| Formula | Symmetry | System | Method | Remark | Minimum direct G0W0 band gap (r2SCAN starting point) [eV] | Difference between the direct and fundamental band gaps (G0W0 from r2SCAN) [eV] | experiment |
|---|---|---|---|---|---|---|---|
| CsS3Sn | No. 2 | start: r²SCAN | G0W0@r2SCAN | - | 3.41 | 0.17 | band gap 2.44 eV (triclinic) |
| potassium plumbate (K2PbO3) | No. 36 | start: r²SCAN | G0W0@r2SCAN | - | 3.57 | 0.02 | - |
| AgBSe2 | I-42d | start: r²SCAN | G0W0@r2SCAN | - | 2.81 | 0.00 | - |
| Sr2ZnP2 | Cmc21 | start: r²SCAN | G0W0@r2SCAN | - | 1.77 | 0.00 | - |
| Bi2GeTe4 | R-3m | start: r²SCAN | G0W0@r2SCAN | - | 0.74 | 0.00 | band gap 0.18 eV |
| cadmium tin phosphide chalcopyrite | - | start: r²SCAN | G0W0@r2SCAN | - | 1.13 | 0.00 | band gap 1.17 eV |
| Ga2GeTe | No. 122 | start: r²SCAN | G0W0@r2SCAN | - | 1.18 | 0.00 | - |
| Mg2HgSe3 | Cc | start: r²SCAN | G0W0@r2SCAN | - | 2.74 | 0.00 | - |
| boron monoselenide (BSe) | No. 166 | start: r²SCAN | G0W0@r2SCAN | - | 4.39 | 1.22 | - |
| Na2O2Sr | No. 164 | start: r²SCAN | G0W0@r2SCAN | - | 5.24 | 0.00 | - |
| alpha-gallium oxide | - | start: r²SCAN | G0W0@r2SCAN | - | 5.13 | 0.25 | smallest direct gap 5.3 eV (α (corundum)) |
| tetragonal bismuth oxybromide | - | start: r²SCAN | G0W0@r2SCAN | - | 3.91 | 0.37 | smallest direct gap 3.0 eV (293 K, optical absorption) |
| AsS6Sb3 | No. 26 | start: r²SCAN | G0W0@r2SCAN | - | 1.52 | 0.03 | - |
| HgZn3S4 | P-43m | start: r²SCAN | G0W0@r2SCAN | - | 2.64 | 0.00 | - |
| TlSmF4 | Pnma | - | G0W0@r2SCAN | 4f levels left out | 6.19 | 0.00 | - |
| Mg5Te4S | I-4m2 | start: r²SCAN | G0W0@r2SCAN | - | 3.93 | 0.00 | - |